Q: What does PBEsol give for Ta₃Mn (P4/mmm, tetragonal) (remark: without LO-TO splitting)?
A: The highest zone-center phonon frequency is 213 cm⁻¹.

Q: What does HSE06 give for MnB₂ (P6₃/mmc, hexagonal) (remark: doubtful; without LO-TO splitting)?
A: The highest zone-center phonon frequency is 686 cm⁻¹.

Task: estimate the MACE-MPA-0 (machine-learned potential) result for TaRuPtCu (Pmmm) (remark: without LO-TO splitting).
Answer: highest zone-center phonon frequency 217 cm⁻¹

Task: estimate the SevenNet-0 (machine-learned potential) result for W₂VSi₂ (P4/mbm, tetragonal) (remark: without LO-TO splitting).
Answer: highest zone-center phonon frequency 442 cm⁻¹

Q: What does PBEsol give for MgAgAl (Cmcm) (remark: without LO-TO splitting)?
A: The highest zone-center phonon frequency is 410 cm⁻¹.

Task: estimate the LDA result for CaO (F4̄3m, cubic) (remark: without LO-TO splitting).
Answer: highest zone-center phonon frequency 404 cm⁻¹
When CaO (Fm-3m) is measured, the highest zone-centre phonon is 295 cm⁻¹ (infrared dielectric response).

Task: estimate the SevenNet-l3i5 (machine-learned potential) result for ordered Mg₀.₅Cd₀.₂₅Zn₀.₂₅Se (R3m, rhombohedral) (lattice fixed to that of Mg₂CdZnS₄) (remark: without LO-TO splitting).
Answer: highest zone-center phonon frequency 363 cm⁻¹

Task: estimate the HSE06 result for Ti3FeRh2 (P4/mmm) (remark: doubtful: the cells may be in different spin or electronic states, so their differences needn't come from the stated change; without LO-TO splitting).
Answer: highest zone-center phonon frequency 353 cm⁻¹

Task: estimate the PET-OMat-S (machine-learned potential) result for AgCu (P6₃/mmc, hexagonal) (remark: without LO-TO splitting).
Answer: highest zone-center phonon frequency 266 cm⁻¹

Q: What does MACE-MPA-0+D3(BJ) (machine-learned potential) give for AlAsSnSe (P3m1, trigonal) (remark: without LO-TO splitting)?
A: The highest zone-center phonon frequency is 336 cm⁻¹.

Task: estimate the r2SCAN result for BaAl₂S₄ (I422, tetragonal) (remark: without LO-TO splitting).
Answer: highest zone-center phonon frequency 516 cm⁻¹

Q: What does PBEsol give for LiCa₂PO (P4/mmm, tetragonal) (remark: without LO-TO splitting)?
A: The highest zone-center phonon frequency is 490 cm⁻¹.

Q: What does PET-OMAD-S (machine-learned potential) give for ordered Mg₀.₅Cd₀.₅S₀.₂₅Te₀.₇₅ (Cm, monoclinic) (remark: without LO-TO splitting)?
A: The highest zone-center phonon frequency is 287 cm⁻¹.

Q: What does PBEsol give for Sc₂Se₂O₆ClF (Pm, monoclinic) (remark: without LO-TO splitting)?
A: The highest zone-center phonon frequency is 855 cm⁻¹.

Task: estimate the PBEsol+U result for delafossite LaCuO₂ (R3̄m, rhombohedral) (remark: without LO-TO splitting).
Answer: highest zone-center phonon frequency 638 cm⁻¹
Experimentally, LaCuO2 (R-3m) has a highest zone-centre phonon of 652 cm⁻¹ (3-layer polytype, powder, Raman).

Task: estimate the r2SCAN result for MnGaGe (P4/nmm, tetragonal) (ε_[100] = -1.6%, uniaxial) (remark: without LO-TO splitting).
Answer: highest zone-center phonon frequency 262 cm⁻¹

Task: estimate the r2SCAN result for cubic BAs (F4̄3m, cubic) (ε_[110] = -0.8%, uniaxial) (remark: without LO-TO splitting).
Answer: highest zone-center phonon frequency 708 cm⁻¹
In the lab, unstrained BAs (zinc blende, F-43m) shows a highest zone-centre phonon of 698 cm⁻¹ (single crystal, 294 K, Raman spectroscopy).

Task: estimate the r2SCAN+rVV10 result for Si3Te4 (R-3m) (on the lattice of Ge3Te4) (remark: without LO-TO splitting).
Answer: highest zone-center phonon frequency 310 cm⁻¹

Q: What does PET-OMat-S (machine-learned potential) give for WTa₂Mo₆ (P3̄1m, trigonal) (remark: without LO-TO splitting)?
A: The highest zone-center phonon frequency is 229 cm⁻¹.

Task: estimate the MACE-MPA-0 (machine-learned potential) result for ordered In₀.₂₅Ga₀.₇₅P₀.₅As₀.₅ (R3m, rhombohedral) (+3.38% shear, axes [0001] and [11̄00]) (remark: without LO-TO splitting).
Answer: highest zone-center phonon frequency 342 cm⁻¹

Q: What does HSE06 give for HgAlTlSnBr4 (Cm) (remark: without LO-TO splitting)?
A: The highest zone-center phonon frequency is 194 cm⁻¹.

Task: estimate the PET-OMAD-S (machine-learned potential) result for LaInS₂ (R3m, rhombohedral) (remark: without LO-TO splitting).
Answer: highest zone-center phonon frequency 239 cm⁻¹

Q: What does r2SCAN give for CsY₂TlSe₄ (P6̄m2, hexagonal) (ε_[0001] = +0.5%, uniaxial) (remark: without LO-TO splitting)?
A: The highest zone-center phonon frequency is 229 cm⁻¹.

Q: What does PET-OMAD-S+D3(BJ) (machine-learned potential) give for Ag₂HgGeSe₃Te (Cm, monoclinic) (at 3 GPa) (remark: without LO-TO splitting)?
A: The highest zone-center phonon frequency is 302 cm⁻¹.

Task: estimate the MACE-MPA-0 (machine-learned potential) result for ordered Cd₀.₈Hg₀.₂Te (R3m, rhombohedral) (remark: without LO-TO splitting).
Answer: highest zone-center phonon frequency 150 cm⁻¹

Q: What does r2SCAN give for NbTa₂C₂ (R3̄m, rhombohedral) (lattice fixed to that of NbV₂C₂) (remark: without LO-TO splitting)?
A: The highest zone-center phonon frequency is 767 cm⁻¹.

Q: What does PET-OMat-S (machine-learned potential) give for ordered In₀.₈Ga₀.₂P₀.₈As₀.₂ (I4̄m2, tetragonal) (at 1 GPa) (remark: without LO-TO splitting)?
A: The highest zone-center phonon frequency is 331 cm⁻¹.

Q: What does PBEsol give for CaPdF6 (Fm-3m) (on the lattice of SrPdF6) (remark: without LO-TO splitting)?
A: The highest zone-center phonon frequency is 554 cm⁻¹.

Q: What does r2SCAN give for ScGaAl₂O₆ (R3m, rhombohedral) (remark: without LO-TO splitting)?
A: The highest zone-center phonon frequency is 745 cm⁻¹.

Task: estimate the r2SCAN+D3(BJ) result for CS₂ (R3̄c, rhombohedral) (at 8 GPa) (remark: without LO-TO splitting).
Answer: highest zone-center phonon frequency 1612 cm⁻¹
When CS2 (Cmce) at ambient pressure is measured, the highest zone-centre phonon is 1530 cm⁻¹ (ATR infrared).

Q: What does r2SCAN give for ordered Ga₀.₅Al₀.₅P₀.₂₅As₀.₇₅ (P3m1, trigonal) (remark: without LO-TO splitting)?
A: The highest zone-center phonon frequency is 431 cm⁻¹.

Q: What does r2SCAN give for Pb₄SnSe₃Te₂ (R3m, rhombohedral) (remark: without LO-TO splitting)?
A: The highest zone-center phonon frequency is 145 cm⁻¹.